First-principles data

Task: estimate the SevenNet-l3i5 (machine-learned potential) result for rhombohedral Cl4CsLa (space group No. 166).
Answer: formation energy -2.3 eV atom⁻¹

Q: What does PBEsol+SOC give for a freestanding sheet of HfSe4Ta (strained +1.5% along both in-plane axes)?
A: The electronic DOS in a window of about ±0.2 eV centered on the Fermi energy is 0.419 states/eV per atom.

Q: What does GGA-PBE give for orthorhombic Al2CuTi (space group No. 44) (+3% [010] uniaxial strain)?
A: The volume per atom is 15 Å³/atom.

Q: What does r²SCAN give for hexagonal CuNSr (space group No. 194)?
A: The volume per atom is 15 Å³/atom.
Experiment gives CuNSr (Pnma) a volume of 17.92 Å³/atom (diffraction).